Q: What does r²SCAN give for L12 Cu3Pt?
A: The volume is 12.5 Å³ per atom.

Q: What does MACE-MPA-0 (machine-learned potential) give for AlO4ScZn (R3m)?
A: The volume is 11.6 Å³ per atom.

Q: What does PBE+D3(BJ) give for CdCl2 (P-4m2)?
A: The volume is 28.6 Å³ per atom.
Measurements on CdCl2 (R-3m) find a volume of 24.94 Å³/atom (diffraction).

Task: estimate the PET-OMat-S+D3(BJ) (machine-learned potential) result for Cd4Ca4As3PCl4 (P-6m2).
Answer: volume 27.8 Å³ per atom